DFT results

Crystal  Symmetry  System  Theory  Remark  Result  expt.
orthorhombic Al3PN2  Cmc2_1  ε_[001] = -4.5%, uniaxial  GGA-PBE  -  volume 13 Å³/atom  -
wurtzite gallium arsenide  P6_3mc  -  GGA-PBEsol  -  volume 23 Å³/atom  GaAs (F-43m): volume 22.59 Å³/atom (diffraction)
cubic Ca2ZrHfO6  Fm-3m  fixed Sr2ZrHfO6 cell  GGA-PBEsol  doubtful  hole mass (harmonic mean over directions) 1.277 m_e  -
orthorhombic C (carbon)  Fmmm  -  optB88-vdW  -  volume 9 Å³/atom  volume 8.74 Å³/atom (diffraction)
rhombohedral ZnGeN2 (zinc germanium nitride)  R3m  uniaxial [0001] strain of +2%, laterally clamped  MACE-MPA-0+D3(BJ) (machine-learned potential)  -  energy relative to the unstrained cell 4.507 meV/atom; uniaxial stress, positive in tension 6.075 GPa  -
orthorhombic yttrium chromite  -  -  GGA-PBE  not the ground state; doubtful  mean electron mass 2.35 m_e  -
monoclinic CoZnO2  Cm  -  GGA-PBE  -  volume 12 Å³/atom  -
monoclinic ZnSnO3 (zinc metastannate)  C2/m  ε_[010] = +2.4%, uniaxial  GGA-PBEsol  -  longest distance from O to its first shell of neighbours 2.223 Å; mean transverse strain -0.765 %  -